Calculated properties

| Compound | Space group | measured | Method | Cell volume per atom [Å3/atom] |
|---|---|---|---|---|
| Al7InP3As2Sb3 | Pm, #6 | - | DFT (PBEsol) | 24.7 |
| ferroelectric orthorhombic ZrO2 | - | volume = 11.28 Å³/atom (diffraction) | r²SCAN+D3(BJ)-ATM | 11.3 |